DFT results

We ran PBEsol on CaV2O6 (calcium metavanadate) in C2/m, No. 12 ((001) biaxial strain, ε = -4.5%) (remark: doubtful: two programs disagree under PBEsol) and found that its E_strain is 13.71 meV/atom and its average in-plane stress (σ_xx + σ_yy)/2 (tensile > 0) is -3.185 GPa.
We ran HSE06 on Pb6S5Se in P-3m1, No. 164 (remark: doubtful) and found that its directionally averaged hole effective mass (harmonic mean) is 0.145 m_e.
We ran rVV10 on Sc2Br4ICl in Cm and found that its formation energy per atom is -2.0 eV/atom.
We ran r2SCAN on chalcostibite CuSbS2 in Pnma (+2.4% uniaxial strain along [100]) (remark: without LO-TO splitting) and found that its highest-frequency Γ mode without LO–TO splitting is 336 cm^-1. In experiments on CuSbS2 (orthorhombic chalcostibite, Pnma), the highest zone-centre phonon is 332 cm⁻¹ (film, Raman spectroscopy).
We ran PBEsol on ClCsHRb in R3m, No. 160 ((0001) biaxial strain, ε = -0.8%) (remark: without LO-TO splitting) and found that its highest-frequency Γ mode without LO–TO splitting is 558 cm^-1.
We ran mBEEF on Cl4KNaTl2 in P2/m, No. 10 and found that its volume per atom is 31 Å^3/atom.
When Bi2O7Sr2 in Imma, No. 74 ((010) biaxial strain, ε = +1%) is calculated with PBEsol, the E_strain is 1.749 meV/atom and the average in-plane stress (σ_xx + σ_yy)/2 (tensile > 0) is 1.845 GPa.
We ran GW (G0W0@HSE06) on Al3In2P4Sb in Cm, No. 8 and found that its calculated lowest direct band-gap energy E_dir is 2.274 eV.
We ran GW (G0W0@PBE) on Ca3NSb in Pm-3m, No. 221 (external pressure of 3 GPa) and found that its calculated band gap is 0.9 eV.
We ran r2SCAN on ScCuSi in P63/mmc (-1.6% biaxial strain in the (0001) plane) and found that its strain component in the direction normal to (0001) is 2.326 %.
When NbZr2 in P6/mmm, No. 191 (cell parameters taken from HfZr2) is calculated with PBEsol, the calculated band gap is 0.0 eV.
When ordered Hg0.2Zn0.8Te in R3m, No. 160 (uniaxially strained by -1.5% along [1-100]) is calculated with HSE06, the calculated lowest direct band-gap energy E_dir is 1.226 eV, the E_strain is 1.252 meV/atom and the uniaxial stress (tension positive) is -0.876 GPa.
When CaO4Rb2Th in P2/m, No. 10 is calculated with r2SCAN, the average O-site bond length (3 nearest neighbors) is 2.395 Å.
We ran PET-OMAD-S (machine-learned potential) on BaCaCu in P4/nmm, No. 129 (remark: without LO-TO splitting) and found that its highest-frequency Γ mode without LO–TO splitting is 171 cm^-1.
When Ag2Si2Y in I4/mmm, No. 139 is calculated with BEEF-vdW, the compression modulus is 95 GPa.
When CdBi2PbO6 in R3 is calculated with SCAN+rVV10, the calculated lowest direct band-gap energy E_dir is 2.158 eV.
When Au3BaGa2 in P6/mmm, No. 191 is calculated with HSE06, the formation energy per atom is -0.5 eV/atom.
When WP2 in Cmc21 (+1% biaxial strain in the (100) plane) is calculated with HSEsol+SOC, the D(E) averaged from about 0.2 eV below to about 0.2 eV above E_F is 0.132 states/eV per atom, the E_strain is 4.254 meV/atom and the average in-plane stress (σ_xx + σ_yy)/2 (tensile > 0) is 4.710 GPa.
When Ge2LaPdZn in I-4m2, No. 119 is calculated with r2SCAN (remark: without LO-TO splitting), the highest-frequency Γ mode without LO–TO splitting is 229 cm^-1.
We ran G0W0+BSE on BeMg3Te4 in I-42m, No. 121 and found that its n_BSE(589 nm) is 2.596.
We ran HSE06 on BiIn4P3 in P-43m, No. 215 and found that its calculated lowest direct band-gap energy E_dir is 0.256 eV.
We ran HSE06 on IrAg7 in Fm-3m and found that its lowest ω_opt(Γ) (< 0 if imaginary) is 75.25 cm^-1.
When AlCu2GaO2Se2 in C2, No. 5 is calculated with HSE06, the formation energy per atom is -1.1 eV/atom.
We ran HISS on Ag2AuBrSe3Te in Cm, No. 8 and found that its calculated band gap is 1.5 eV.
When AuBi3Pt in P2_1/m, No. 11 is calculated with HISS, the calculated band gap is 0.0 eV.
We ran r2SCAN on ZnRh3 in P-6m2 and found that its resistivity–mean free path product in the basal plane is 5.492 10⁻¹⁶ Ω m² and its bulk resistivity × MFP, c direction is 10.45 10⁻¹⁶ Ω m².
When AuPt4 in C2/m, No. 12 is calculated with PBEsol, the D(E) averaged from about 0.4 eV below to about 0.4 eV above E_F is 1.244 states/eV per atom and the ω_max(Γ) of the simulation cell is 191.8 cm^-1.
We ran TM on GeHfRu2 in Fm-3m, No. 225 and found that its volume per atom is 15 Å^3/atom.
When Ge4PbS2SnTe4 in Cm, No. 8 ((001) biaxial strain, ε = -1.5%) is calculated with HSE06, the lowest ω_opt(Γ) (< 0 if imaginary) is 43.25 cm^-1.
When BrH4ILiNaO2 in Pm, No. 6 (external pressure of 8 GPa) is calculated with r2SCAN, the static k value is 6.
When Sc2TeS in R-3m is calculated with r2SCAN, the formation energy per atom is -1.7 eV/atom.
When AgCu2 in Fd-3m, No. 227 is calculated with PBEsol, the formation energy per atom is 0.1 eV/atom.